Simulation summary

r2SCAN run on BAlAsSb [R3m], (11-20) surface, 3.8 Å film finished: ionization energy = 5.5 eV
HSE06@PBE run on trigonal GaAlP2 (11-20) surface [P3m1], 5.8 Å thin film finished: ionization energy = 6.2 eV
HSE06@PBE run on orthorhombic Ba3P4 (010) surface [Fdd2], 9.2 Å thin film finished: ionization energy = 3.1 eV
LAK run on orthorhombic HfSiTe4 (110) surface [Cmc21], 7.6 Å thin film finished: ionization energy = 4.8 eV
r2SCAN run on Sr2TiSnO6 [P4/mbm], (100) surface, 5.7 Å film finished: ionization energy = 5.8 eV
PBEsol run on indium phosphide (InP), (110) film, thickness ≈ 8 Å, Y substituted for the outermost In finished: ionization energy = 4.5 eV
PBE run on rhombohedral Sn2GeSi (11-20) surface [R3m], 8.7 Å film with H-terminated surfaces finished: ionization energy = 4.6 eV
r2SCAN+rVV10 run on rhombohedral GeBi2S2Te2 [R3m], sheet, 1 monolayer (remark: doubtful) finished: ionization energy = 5.4 eV
PBEsol run on rhombohedral LuTlPI [R3m], sheet, N = 2 layers (remark: doubtful) finished: ionization energy = 5.3 eV
PBEsol run on tetragonal Cd2SSe (110) surface [P4/mmm], 5.5 Å thin film finished: ionization energy = 5.3 eV
revTPSS run on MgCO3 [Pnma], (110) surface, 4.7 Å film finished: ionization energy = 6.8 eV
HSE06@PBE run on zinc oxide (ZnO), (10-10)-oriented surface, 8.4 Å thin film finished: ionization energy = 7.3 eV; vs experiment: ionisation energy = 8 eV ((10-10) face)